Q: What does r2SCAN+rVV10 give for NbCoCu4 (space group #216) ((001) in-plane biaxial strain of +1.5%) (remark: doubtful: the average over energy may be far from the value at the Fermi level itself, and can even change the other way)?
A: The N(E) within ~0.2 eV of E_F is 0.375 states/eV per atom.

Task: estimate the GGA-PBEsol result for Co3PtAl4 (space group #47) (using the Ru3PtAl4 cell parameters).
Answer: N(E) within ~0.2 eV of E_F 0.473 states/eV per atom, spin polarisation near the Fermi level 53.59 % and maximum local spin moment 0.587 μ_B

Task: estimate the r²SCAN result for C11b Cr2Al (space group I4/mmm).
Answer: N(E) within ~0.2 eV of E_F 0.781 states/eV per atom and ⟨v_F⟩ 3.022 10⁵ m/s

Task: estimate the LDA result for post-perovskite Mn2O3 (space group #63).
Answer: N(E) within ~0.2 eV of E_F 0.482 states/eV per atom, spin polarisation near the Fermi level 34.50 % and maximum local spin moment 4.202 μ_B
Experimentally, Mn2O3 (Pbca) has an ordered moment of 3.5 μB (for Mn, 2 K, neutron powder diffraction).

Task: estimate the rev-vdW-DF2 result for TiSTe (space group #156) ((0001) in-plane biaxial strain of +3.6%).
Answer: N(E) within ~0.2 eV of E_F 0.506 states/eV per atom, strain energy 18.83 meV/atom and mean in-plane normal stress in the tension-positive convention 3.746 GPa

Task: estimate the LDA result for Heusler UNi2In (under biaxial strain of +3.6% in the (001) plane, other dimensions fixed).
Answer: N(E) within ~0.2 eV of E_F 1.622 states/eV per atom, ⟨v_F⟩ 1.725 10⁵ m/s, strain energy 44.19 meV/atom and mean in-plane normal stress in the tension-positive convention 11.37 GPa

Task: estimate the BLYP result for Ti3TaC2N2 (space group #166).
Answer: N(E) within ~0.2 eV of E_F 0.372 states/eV per atom

Q: What does TM give for SnBiS (space group C2/m) (at 1.5 GPa)?
A: The N(E) within ~0.2 eV of E_F is 0.228 states/eV per atom.

Task: estimate the vdW-DF2 result for Hf2V3Mo2 (space group #166).
Answer: N(E) within ~0.2 eV of E_F 1.439 states/eV per atom

Task: estimate the OFR2 result for La4Ir3Cu (space group Pmm2).
Answer: N(E) within ~0.2 eV of E_F 0.591 states/eV per atom

Task: estimate the r²SCAN result for MgTiCdGa (space group Pmmm) (-1.5% biaxial strain in the (010) plane).
Answer: N(E) within ~0.2 eV of E_F 0.457 states/eV per atom, ⟨v_F⟩ 4.459 10⁵ m/s, strain energy 4.763 meV/atom and mean in-plane normal stress in the tension-positive convention -2.692 GPa

Q: What does mBEEF give for VNbC2 (space group #187) (at 5 GPa)?
A: The N(E) within ~0.2 eV of E_F is 0.497 states/eV per atom and the ⟨v_F⟩ is 4.045 10⁵ m/s.

Q: What does MVS give for Co6BGe2 (space group #189)?
A: The N(E) within ~0.2 eV of E_F is 0.960 states/eV per atom, the spin polarisation near the Fermi level is -76.35 % and the maximum local spin moment is 1.382 μ_B.

Q: What does optB88-vdW give for Co4AgIr (space group #123)?
A: The N(E) within ~0.2 eV of E_F is 1.319 states/eV per atom, the spin polarisation near the Fermi level is -36.02 % and the maximum local spin moment is 1.674 μ_B.

Task: estimate the LDA result for Ni5SnP (space group #123).
Answer: N(E) within ~0.2 eV of E_F 0.576 states/eV per atom

Task: estimate the r2SCAN-L result for Re2GaC (space group #194).
Answer: N(E) within ~0.2 eV of E_F 0.817 states/eV per atom

Task: estimate the PBEsol+D3(BJ) result for ZnAl5 (space group #65) (using the ZnGa5 cell parameters).
Answer: N(E) within ~0.2 eV of E_F 0.401 states/eV per atom

Task: estimate the LDA result for V4Mn (space group #166) (using the V4W cell parameters).
Answer: N(E) within ~0.2 eV of E_F 1.294 states/eV per atom

Q: What does GGA-PBEsol give for Co3CuAl4 (space group #156)?
A: The N(E) within ~0.2 eV of E_F is 0.865 states/eV per atom, the spin polarisation near the Fermi level is -41.19 % and the maximum local spin moment is 1.375 μ_B.

Task: estimate the GGA-PBEsol result for Hf3Ga3Al2 (space group #47).
Answer: N(E) within ~0.2 eV of E_F 0.471 states/eV per atom, Voigt–Reuss–Hill shear modulus 69.96 GPa, Hill Young's modulus E_H 174.1 GPa, VRH Poisson's ratio 0.244, polycrystalline longitudinal elastic wave velocity v_l 4.651 km s⁻¹ and speed of sound (shear waves, polycrystal) 2.706 km s⁻¹

Q: What does HSE06 give for TaMoIr2Co4 (space group Amm2) (remark: doubtful: the cell isn't fully relaxed)?
A: The N(E) within ~0.2 eV of E_F is 0.297 states/eV per atom, the spin polarisation near the Fermi level is 21.90 % and the maximum local spin moment is 2.228 μ_B.

Q: What does rMS-RPBEl give for Ir5CuAl4 (space group #123) ((001) in-plane biaxial strain of -1%)?
A: The N(E) within ~0.2 eV of E_F is 0.286 states/eV per atom.

Task: estimate the r²SCAN result for HfZrW2Si2 (space group #38) (using the HfTiW2Si2 cell parameters).
Answer: N(E) within ~0.2 eV of E_F 0.461 states/eV per atom

Task: estimate the GGA-PBEsol result for BaSn (space group #194) (remark: doubtful).
Answer: N(E) within ~0.2 eV of E_F 1.130 states/eV per atom and ⟨v_F⟩ 3.745 10⁵ m/s